Calculated properties

- tetragonal barium gadolinium tantalate: r2SCAN max. atomic moment 6.84 μB, μ_0M_s 0.53 T, energy by which FM order is favored over the best competing order 0.0 meV per magnetic atom
- tetragonal Mn2 O1 Rb1 Sb1 in I4mm, no. 107: r2SCAN max. atomic moment 3.65 μB, μ_0M_s 0.00 T, unsigned degree of spin polarisation at EF 0.0 %, energy by which FM order is favored over the best competing order -336.3 meV per magnetic atom
- tetragonal C2 Tc1 U2 in I4/mmm, no. 139: r2SCAN max. atomic moment 0.84 μB, μ_0M_s 0.00 T, unsigned degree of spin polarisation at EF 0.0 %, energy by which FM order is favored over the best competing order -26 meV per magnetic atom
- trigonal MnBr2 (manganese dibromide) in P-31m, no. 162: r2SCAN+U+rVV10 max. atomic moment 4.54 μB, μ_0M_s 0.25 T, energy by which FM order is favored over the best competing order -30 meV per magnetic atom [expt.: MnBr2 (CdI2 type, P-3m1): ordered moment 5 μB (for Mn)]
- tetragonal Cs1 Cu1 F4 in P4/nmm, no. 129: r2SCAN max. atomic moment 1.22 μB, μ_0M_s 0.25 T
- triclinic Co1 Mn2 O6 Ta1 in P1, no. 1: r2SCAN max. atomic moment 3.97 μB, μ_0M_s 0.22 T, energy by which FM order is favored over the best competing order -54 meV per magnetic atom
- rhombohedral BiMnO3 (bismuth manganite) in R3c, no. 161: r2SCAN max. atomic moment 3.42 μB, μ_0M_s 0.76 T, unsigned degree of spin polarisation at EF 100 %, energy by which FM order is favored over the best competing order 58.2 meV per magnetic atom [expt.: BiMnO3 (monoclinic perovskite, C2): ordered moment 3.2 μB (for Mn, 20 K, neutron powder diffraction); BiMnO3 (phase not stated): saturation moment per atom 0.72 μB (bulk, low temperature, per perovskite unit cell)]
- hexagonal Co2 Hf3 Ru1 Sn3 in P-62m, no. 189: r2SCAN max. atomic moment 1.22 μB, μ_0M_s 0.00 T, unsigned degree of spin polarisation at EF 0.0 %, energy by which FM order is favored over the best competing order -66 meV per magnetic atom
- orthorhombic Mn5 Rb2 S6 in F222, no. 22: PBE max. atomic moment 3.68 μB, μ_0M_s 0.18 T
- trigonal Fe1 I1 K1 O6 in P312, no. 149: r2SCAN+U (remark: the magnetic order is undecided) max. atomic moment 3.42 μB, μ_0M_s 0.34 T, energy by which FM order is favored over the best competing order 0.0 meV per magnetic atom
- orthorhombic Ni9 Sn1 in Cmmm, no. 65: r2SCAN (remark: the magnetic order is undecided) max. atomic moment 0.86 μB, μ_0M_s 0.48 T, unsigned degree of spin polarisation at EF 65 %, energy by which FM order is favored over the best competing order 0.0 meV per magnetic atom
- ScFe2Co2B4 in P42mc: PBE max. atomic moment 0.20 μB, μ_0M_s 0.10 T, unsigned degree of spin polarisation at EF 50 %, energy by which FM order is favored over the best competing order 3 meV per magnetic atom
- monoclinic Cs6 Fe2 O5 in Cm, no. 8: r2SCAN+rVV10 max. atomic moment 3.09 μB, μ_0M_s 0.00 T, energy by which FM order is favored over the best competing order -97 meV per magnetic atom
- trigonal Mn5 P2 Te2 in P-3m1, no. 164: r2SCAN max. atomic moment 4.32 μB, μ_0M_s 0.00 T, unsigned degree of spin polarisation at EF 0.0 %, energy by which FM order is favored over the best competing order -297.5 meV per magnetic atom
- triclinic Cr3 F20 Fe1 Mn4 in P-1, no. 2: r2SCAN+U max. atomic moment 4.16 μB
- orthorhombic Mn1 Si1 Te2 in Pmn2_1, no. 31: r2SCAN+rVV10 max. atomic moment 4.10 μB, μ_0M_s 0.00 T, unsigned degree of spin polarisation at EF 0.0 %, energy by which FM order is favored over the best competing order -420 meV per magnetic atom
- monoclinic Cr1 P1 Se4 in C2/m, no. 12: r2SCAN+rVV10 max. atomic moment 2.87 μB, μ_0M_s 0.00 T, energy by which FM order is favored over the best competing order -2 meV per magnetic atom
- monoclinic Ba1 Co2 O4 in P2_1, no. 4: r2SCAN+U max. atomic moment 2.69 μB, μ_0M_s 0.00 T, energy by which FM order is favored over the best competing order -275 meV per magnetic atom
- V2MnBC2 in Cmcm: PBE max. atomic moment 0.92 μB, μ_0M_s 0.00 T, unsigned degree of spin polarisation at EF 0.0 %, energy by which FM order is favored over the best competing order -15 meV per magnetic atom
- monoclinic Mn3 O10 S2 in P2_1/c, no. 14: r2SCAN max. atomic moment 3.98 μB, μ_0M_s 0.00 T, energy by which FM order is favored over the best competing order -3 meV per magnetic atom
- cubic Ni1 U1 in Fd-3m, no. 227: r2SCAN max. atomic moment 1.60 μB, μ_0M_s 0.74 T, unsigned degree of spin polarisation at EF 87 %, energy by which FM order is favored over the best competing order 55 meV per magnetic atom
- rhombohedral Lu2 Ni17 in R-3m, no. 166: r2SCAN max. atomic moment 0.63 μB, μ_0M_s 0.45 T, unsigned degree of spin polarisation at EF 71 %, energy by which FM order is favored over the best competing order 49 meV per magnetic atom [expt.: Lu2 Ni17 (P63/mmc): saturation moment per atom 0.263 μB (possible nickel contamination, not corrected)]
- orthorhombic NaFeF3 (sodium iron trifluoride) in Cmcm, no. 63: r2SCAN+rVV10 max. atomic moment 3.43 μB, μ_0M_s 0.00 T, energy by which FM order is favored over the best competing order -16 meV per magnetic atom [expt.: NaFeF3 (Pnma): ordered moment 4.246 μB (for Fe, 2 K, neutron powder diffraction)]
- Y2FeCrO6 in P21/c: r2SCAN+U max. atomic moment 3.97 μB, μ_0M_s 0.21 T, energy by which FM order is favored over the best competing order -42 meV per magnetic atom
- orthorhombic Ni(NH3)2I2 (diamminenickel(II) iodide) in Imm2, no. 44: r2SCAN+rVV10 max. atomic moment 1.44 μB, μ_0M_s 0.00 T, energy by which FM order is favored over the best competing order -111.1 meV per magnetic atom
- triclinic Li6 Mn2 O5 in P-1, no. 2: r2SCAN max. atomic moment 3.77 μB, μ_0M_s 0.00 T, energy by which FM order is favored over the best competing order -195 meV per magnetic atom
- tetragonal Cl4 Cs1 Re1 in P4/mmm, no. 123: r2SCAN+rVV10 max. atomic moment 0.68 μB, μ_0M_s 0.00 T
- monoclinic Cl9 Mn1 Na3 Th1 in C2/m, no. 12: r2SCAN+U+rVV10 (remark: the magnetic order is undecided) max. atomic moment 4.52 μB, μ_0M_s 0.16 T, energy by which FM order is favored over the best competing order 0.0 meV per magnetic atom
- rhombohedral Co14 La2 Zn3 in R3m, no. 160: r2SCAN max. atomic moment 1.98 μB, μ_0M_s 1.01 T, unsigned degree of spin polarisation at EF 64 %, energy by which FM order is favored over the best competing order 57 meV per magnetic atom
- monoclinic Ba2 Bi1 Gd1 O6 in P2_1/c, no. 14: PBE max. atomic moment 6.76 μB, μ_0M_s 0.00 T, energy by which FM order is favored over the best competing order -1 meV per magnetic atom
- tetragonal Eu1 N1 O2 V1 in P4/mmm, no. 123: r2SCAN max. atomic moment 6.49 μB, μ_0M_s 1.41 T, unsigned degree of spin polarisation at EF 80 %, energy by which FM order is favored over the best competing order 10 meV per magnetic atom
- hexagonal B2 La1 Pt3 in P6/mmm, no. 191: r2SCAN max. atomic moment 0.12 μB, μ_0M_s 0.03 T, unsigned degree of spin polarisation at EF 11 %, energy by which FM order is favored over the best competing order 10 meV per magnetic atom